Simulation summary

* Nb (space group Im-3m), at 12 GPa: PBEsol D(E) averaged from about 0.2 eV below to about 0.2 eV above E_F 1.398 states/eV per atom, average Fermi velocity 6.012 10⁵ m/s, direction-averaged Drude plasma frequency 9.967 eV, product of resistivity and electron mean free path, averaged over directions 3.655 10⁻¹⁶ Ω m² [experimental value: Nb (Im-3m) at ambient pressure: plasma energy = 7.21 eV (from infrared Drude fit, optical), product of resistivity and mean free path = 3.72 10⁻¹⁶ Ω m² (the material constant of Mayadas et al.)]
* bcc chromium: r2SCAN D(E) averaged from about 0.2 eV below to about 0.2 eV above E_F 0.616 states/eV per atom, average Fermi velocity 5.672 10⁵ m/s, Voigt–Reuss–Hill shear modulus 131.7 GPa, polycrystalline Young's modulus (Hill) 342.3 GPa, C11 550.5 GPa, C12 152.4 GPa [experimental value: shear modulus = 115.3 GPa (bcc), Young's modulus = 289 GPa (293 K), C11 = 348 GPa (bcc), C12 = 66 GPa (single crystal)]
* V3S4Se2 (space group P-3m1): LDA (VWN) (remark: doubtful) D(E) averaged from about 0.2 eV below to about 0.2 eV above E_F 0.747 states/eV per atom
* tetragonal Bi2Pd, -2.4% [110] uniaxial strain: PBE+D3(BJ) D(E) averaged from about 0.2 eV below to about 0.2 eV above E_F 0.400 states/eV per atom, average Fermi velocity 9.071 10⁵ m/s, strain-induced change in total energy 2.581 meV per atom, stress along the uniaxial loading direction (positive for tension) -1.235 GPa
* TiSSe (space group P6_3mc), constrained to the MoSSe lattice: PBE+D3(BJ) D(E) averaged from about 0.2 eV below to about 0.2 eV above E_F 0.397 states/eV per atom
* TaNbC2 (space group P4/mmm), -0.75% biaxial strain in the (110) plane: PBE D(E) averaged from about 0.2 eV below to about 0.2 eV above E_F 0.325 states/eV per atom, average Fermi velocity 8.841 10⁵ m/s
* PtNi3Pb4 (space group R3m): PW91 D(E) averaged from about 0.2 eV below to about 0.2 eV above E_F 0.574 states/eV per atom
* PbSi3C3Sn (space group P3m1), constrained to the GeSi3C3Sn lattice: PBE D(E) averaged from about 0.2 eV below to about 0.2 eV above E_F 0.385 states/eV per atom
* Ta2NbCrN4 (space group P3m1), (11-20) plane strained biaxially by -1.5%: PBE D(E) averaged from about 0.2 eV below to about 0.2 eV above E_F 0.356 states/eV per atom, electron spin polarization in an energy window around E_F -12.35 %, max. atomic spin moment m_s 1.456 μ_B, strain-induced change in total energy 6.329 meV per atom, average in-plane normal stress (+ tensile, − compressive) -5.053 GPa
* MgSiSb2 (space group R-3m): revPBE D(E) averaged from about 0.2 eV below to about 0.2 eV above E_F 0.549 states/eV per atom, average Fermi velocity 6.963 10⁵ m/s
* MgZn (space group R-3m): PBEsol D(E) averaged from about 0.2 eV below to about 0.2 eV above E_F 0.387 states/eV per atom, average Fermi velocity 11.40 10⁵ m/s
* Ge7C (space group Amm2): PBE D(E) averaged from about 0.2 eV below to about 0.2 eV above E_F 0.144 states/eV per atom
* hexagonal dinickel silicide: PBEsol D(E) averaged from about 0.2 eV below to about 0.2 eV above E_F 0.568 states/eV per atom
* CsLi2CuS2 (space group P-6m2): r2SCAN D(E) averaged from about 0.2 eV below to about 0.2 eV above E_F 0.125 states/eV per atom
* Be3In (space group P-6m2), constrained to the Be3Al lattice: LDA D(E) averaged from about 0.2 eV below to about 0.2 eV above E_F 0.233 states/eV per atom, average Fermi velocity 10.67 10⁵ m/s
* SnGeSi (space group Imm2), (100) plane strained biaxially by -0.8%: PBE D(E) averaged from about 0.2 eV below to about 0.2 eV above E_F 0.069 states/eV per atom, strain-induced change in total energy 1.254 meV per atom, average in-plane normal stress (+ tensile, − compressive) -0.975 GPa